{"formula": "Fe1 Mn3", "case": "(0001) thin film, t_film ≈ 12 Å, surface ∥ parent {0001}_hex, Ni replacing the outermost Fe", "xc": "PBEsol", "DOS near EF (about ±0.2 eV) [states/eV per atom]": 1.336}
{"formula": "Li2 O1", "sg": "No. 62", "case": "Ir-for-Li substitution (4-fold site), 1-in-32 replacement", "xc": "r2SCAN0+SOC", "calculated largest energy gap near the Fermi level [eV]": 3.554, "calculated electronic gap between occupied and empty levels [eV]": 3.554, "observed": "undoped Li2 O1 (Fm-3m): band gap = 8.0 eV"}